GFN1-xTB (tight binding) gives AgCu2Cl4 (I-4) a volume of 27 Å³/atom.

LDA gives Ti6O (P-31m) a volume of 14 Å³/atom. When it is measured, the volume is 15.43 Å³/atom (diffraction).

PBEsol predicts that TlAsF6 (R-3) (-1.5% biaxial strain in the (11-20) plane) has a volume of 15 Å³/atom.

BLYP predicts that SrLa2Te2F4 (I4/mmm) has a volume of 23 Å³/atom.